DFT results

ZrPdSi (zirconium palladium silicide) (P63mc, hexagonal) | PET-OMat-S (machine-learned potential) | volume: 17.2 Å³/atom
AlGa3PSb3 (R3m, rhombohedral) | PET-OMAD-S (machine-learned potential) (remark: without LO-TO splitting) | highest zone-center phonon frequency: 409 cm-1
palmierite-type K2Mo2O8Pb, on the lattice of Tl2PbMo2O8 | revTPSS | calculated smallest direct gap: 3.573 eV
MgPbZnSe3 (P63mc), at 6 GPa | r2SCAN | calculated smallest direct gap: 1.585 eV
ordered In0.25Ga0.75P (P3m1, trigonal), -2% biaxial strain in the (10-10) plane | HSE06 | calculated band gap: 1.54 eV
NbW3S3Se5 (P3m1), +1% biaxial strain in the (0001) plane | r²SCAN+D3(BJ) | strain normal to the (0001) plane: -0.349 %
TiMnCoGa (F-43m) | PBEsol | lowest optical phonon at the zone centre (negative if imaginary): 223.1 cm⁻¹
ClCs2I3Sr (Immm, orthorhombic) | PBEsol | mean electron effective mass: 0.34 m_e
In7Te (indium telluride) (Fm-3m, cubic), -1.6% uniaxial strain along [111] | PBEsol (remark: doubtful: the k-mesh, or the interpolation on it, may be too coarse) | volume: 26.5 Å³/atom
ordered Y2Si2.5Ge0.5 (C2/m, monoclinic) | PET-MAD-S 1.6 (machine-learned potential) | volume: 20.5 Å³/atom
Pb2NbIrO6 (lead niobium iridium oxide) (Fm-3m, cubic) | SevenNet-l3i5 (machine-learned potential) | longitudinal speed of sound in a polycrystal: 5.371 km/s | transverse speed of sound in a polycrystal: 2.537 km/s | elastic Debye temperature: 358.1 K
C6H11NO5 (P1), at 4 GPa | LDA | volume: 6.7 Å³/atom; vs lab value: C6H11NO5 (P1) at ambient pressure: volume 8.15 Å³/atom (150 K, diffraction)
Mo2GaC (molybdenum gallium carbide) (P-6m2, hexagonal) | MS0 (remark: doubtful: the average over energy may be far from the value at the Fermi level itself, and can even change the other way) | density of states within about 0.2 eV of the Fermi level: 0.537 states/eV per atom
Sn2Ge5Se7 (R-3m) | PET-OMAD-S (machine-learned potential) | lowest optical phonon at the zone centre (negative if imaginary): -69.78 cm⁻¹
MnTe (manganese telluride) (I4/m, tetragonal) | HSE06 | net magnetic moment: 2.35 μB/atom
In3Ga2SbAs4 (Cm) | PET-OMAD-S (machine-learned potential) (remark: without LO-TO splitting) | highest zone-center phonon frequency: 242 cm-1
ordered Ta0.5Nb0.5Pt7 (P-1, triclinic) | r2SCAN | volume: 15.5 Å³/atom
TlAlPAs (Cm), on the lattice of InAlPAs | GW (G0W0 from r²SCAN) | calculated band gap: 1.05 eV
PbNiBiF (lead nickel bismuth fluoride) (P4/nmm, tetragonal), +0.75% uniaxial strain along [001] | r2SCAN (remark: doubtful: the k-mesh, or the interpolation on it, may be too coarse) | density of states within about 0.2 eV of the Fermi level: 0.590 states/eV per atom
Nb-Pt compound NbPt3 (Pm-3m, cubic), on the lattice of NbIr3 | TM | density of states within about 0.2 eV of the Fermi level: 1.270 states/eV per atom | mean Fermi velocity: 2.685 10⁵ m/s
BaGe3O4 (P-62c, hexagonal), +2.4% biaxial strain in the (10-10) plane, other dimensions held | GW (G0W0 from HSE06) | calculated smallest direct gap: 3.830 eV
La-Zn-In-Sn compound La4Zn4InSn3 (Pm, monoclinic) | r2SCAN | density: 6.964 g/cm³ | mean distance to the nearest neighbour: 2.871 Å | lattice constant a: 7.571 Å | lattice constant b: 4.520 Å | lattice constant c: 8.985 Å | β of the conventional cell: 92.77 °
Be3CdZn3S7 (beryllium cadmium zinc sulfide) (R3m, rhombohedral) | HSE06 (remark: doubtful: it includes the strain energy of another functional's geometry) | formation energy: -0.92 eV/atom
VFe2Pt2 (C2/m), +2% uniaxial strain along [010] | r2SCAN (remark: doubtful) | net magnetic moment: 0.90 μB/atom